First-principles data

EAM (force field) gives Co3Pt2 [P-3m1, no. 164] a C44 of 63.72 GPa, a Poisson's ratio νH in the Hill approximation of 0.369, a longitudinal wave speed cL in a polycrystal of 4.541 km/s, a transverse wave speed cT in a polycrystalline solid of 2.071 km/s and a θD from elastic constants of 296.3 K.

PET-OMat-S (machine-learned potential) gives Cd6S2SeTe3 [P3m1, no. 156] a C44 of 11.79 GPa, a Poisson's ratio νH in the Hill approximation of 0.344, a longitudinal wave speed cL in a polycrystal of 3.352 km/s, a transverse wave speed cT in a polycrystalline solid of 1.636 km/s and a θD from elastic constants of 172.9 K.

SevenNet-l3i5 (machine-learned potential) gives Fe3NiSi4 [R3, no. 146] a C44 of 61.16 GPa, a Poisson's ratio νH in the Hill approximation of 0.359, a longitudinal wave speed cL in a polycrystal of 6.968 km/s, a transverse wave speed cT in a polycrystalline solid of 3.270 km/s and a θD from elastic constants of 491.4 K.

MACE-MPA-0 (machine-learned potential) gives Fe3Pt2 [P-3m1, no. 164] a C44 of 20.28 GPa, a Poisson's ratio νH in the Hill approximation of 0.436, a longitudinal wave speed cL in a polycrystal of 4.134 km/s, a transverse wave speed cT in a polycrystalline solid of 1.395 km/s and a θD from elastic constants of 187.8 K.

EAM (force field) predicts that PtCuNi [P3m1] has a C44 of 36.92 GPa, a Poisson's ratio νH in the Hill approximation of 0.366, a longitudinal wave speed cL in a polycrystal of 3.843 km/s, a transverse wave speed cT in a polycrystalline solid of 1.764 km/s and a θD from elastic constants of 253.7 K.

In the lab, Ni (Fm-3m) shows a Poisson's ratio of 0.31 (polycrystal, 295 K), a longitudinal speed of sound of 5480 m/s and a transverse speed of sound of 3078 m/s (polycrystal, hard). In the lab, Ni (fcc, Fm-3m) shows a Debye temperature of 375 K (mean value). SevenNet-0 (machine-learned potential) predicts that hexagonal close-packed Ni has a C44 of 70.11 GPa, a Poisson's ratio νH in the Hill approximation of 0.325, a longitudinal wave speed cL in a polycrystal of 6.044 km/s, a transverse wave speed cT in a polycrystalline solid of 3.078 km/s and a θD from elastic constants of 464.6 K.

PBEsol predicts that Cd2GaBiO6 [R3, no. 146] has a C44 of 55.25 GPa, a Poisson's ratio νH in the Hill approximation of 0.320, a longitudinal wave speed cL in a polycrystal of 5.259 km/s, a transverse wave speed cT in a polycrystalline solid of 2.707 km/s and a θD from elastic constants of 390.9 K.

SevenNet-l3i5 (machine-learned potential) predicts that EuNiSnGe2 [I4mm, no. 107] has a C44 of 14.64 GPa, a Poisson's ratio νH in the Hill approximation of 0.386, a longitudinal wave speed cL in a polycrystal of 3.614 km/s, a transverse wave speed cT in a polycrystalline solid of 1.559 km/s and a θD from elastic constants of 191.0 K.

PET-OMat-S+D3(BJ) (machine-learned potential) predicts that Mg5ZnSTe5 [P3m1, no. 156] has a C44 of 10.16 GPa, a Poisson's ratio νH in the Hill approximation of 0.365, a longitudinal wave speed cL in a polycrystal of 3.809 km/s, a transverse wave speed cT in a polycrystalline solid of 1.754 km/s and a θD from elastic constants of 188.9 K.

r2SCAN gives TaHfW2 [Fm-3m] (on the lattice of TaNbW2) a C44 of 83.04 GPa, a Poisson's ratio νH in the Hill approximation of 0.357, a longitudinal wave speed cL in a polycrystal of 4.488 km/s, a transverse wave speed cT in a polycrystalline solid of 2.116 km/s and a θD from elastic constants of 276.6 K.

MACE-MPA-0 (machine-learned potential) gives VNi2Ga [P4/mmm] a C44 of 100.4 GPa, a Poisson's ratio νH in the Hill approximation of 0.327, a longitudinal wave speed cL in a polycrystal of 5.580 km/s, a transverse wave speed cT in a polycrystalline solid of 2.830 km/s and a θD from elastic constants of 410.5 K.

SevenNet-l3i5 (machine-learned potential) gives TiW2Al2 [P4/mbm, no. 127] (remark: doubtful: it relaxed to a cell whose proportions differ from the given one's by over 8%) a C44 of 154.9 GPa, a Poisson's ratio νH in the Hill approximation of 0.292, a longitudinal wave speed cL in a polycrystal of 5.543 km/s, a transverse wave speed cT in a polycrystalline solid of 3.003 km/s and a θD from elastic constants of 399.7 K.

PET-OMat-S (machine-learned potential) gives Hf6ScGaN [P3m1, no. 156] a C44 of 50.34 GPa, a Poisson's ratio νH in the Hill approximation of 0.281, a longitudinal wave speed cL in a polycrystal of 4.026 km/s, a transverse wave speed cT in a polycrystalline solid of 2.221 km/s and a θD from elastic constants of 273.8 K.

EAM (force field) gives Ta2W3Mo2 [R-3m, no. 166] a C44 of 112.5 GPa, a Poisson's ratio νH in the Hill approximation of 0.303, a longitudinal wave speed cL in a polycrystal of 5.070 km/s, a transverse wave speed cT in a polycrystalline solid of 2.697 km/s and a θD from elastic constants of 353.5 K.

PET-MAD-S 1.6 (machine-learned potential) predicts that TiAgZn6 [P4/mmm, no. 123] has a C44 of 54.29 GPa, a Poisson's ratio νH in the Hill approximation of 0.318, a longitudinal wave speed cL in a polycrystal of 4.346 km/s, a transverse wave speed cT in a polycrystalline solid of 2.246 km/s and a θD from elastic constants of 305.0 K.

WC gives KIF [I4/mmm, no. 139] a C44 of -3.16 GPa.